* antiperovskite Ti3TlN: r2SCAN mean atomic volume 14.8 Å3/atom
* CdZnO2 (#187): PBEsol formation enthalpy -1.12 eV per atom
* Si7Ge3Sn4 (#160), under 1.5 GPa: LDA calculated band gap 0.00 eV
* Pb2FeNbO6 (#225), antiferromagnetic order between adjacent (001) planes: PBEsol maximum local spin moment 0.749 μ_B, ΔE relative to the FM-initialized calculation 96.98 meV per Fe atom [experiment: PbFe0.5Nb0.5O3 (alloy, rhombohedral perovskite, R3): ordered moment = 0.8 μB (polycrystal, for Fe, 77 K, neutron diffraction)]
* Ag3In2Sn (P4/mmm), +2.25% uniaxial strain along [100], other dimensions held: r2SCAN (remark: doubtful) density of electronic states g(E) within roughly 0.2 eV on either side of the Fermi level 0.356 states/eV per atom, energy relative to the unstrained structure 2.534 meV/atom
* WSSe (Cm), -0.8% biaxial strain in the (100) plane: PBE+D3(BJ) mean atomic volume 18.4 Å3/atom
* In8SnSiO16 (P-1), at 6 GPa: TPSS calculated band gap 1.36 eV
* TiRuIrAl (#99), under 6 GPa: HSE06 calculated band gap 0.00 eV
* ZrMoN2 (P-6m2), at 5 GPa: PBE density of electronic states g(E) within roughly 0.2 eV on either side of the Fermi level 0.520 states/eV per atom, Fermi velocity averaged over the Fermi surface 2.664 10⁵ m/s
* MoSSe (#156): HSE03 calculated band gap 0.45 eV [experiment: MoSSe (P3m1): band gap = 1.96 eV (film, 1 layer, 13 K, scanning tunnelling spectroscopy)]
* Ag2GaSn (#187): PET-MAD-S 1.6 (machine-learned potential) min. optical phonon freq. at Γ (imag. as negative) 39.12 cm-1
* cubic Laves phase YAl2: PBEsol density of electronic states g(E) within roughly 0.2 eV on either side of the Fermi level 0.640 states/eV per atom, G_VRH 63.60 GPa, VRH-averaged elastic modulus E 152.5 GPa, elastic modulus C11 182.2 GPa, elastic modulus C12 35.40 GPa, elastic modulus C44 57.79 GPa [experiment: C11 = 171 GPa]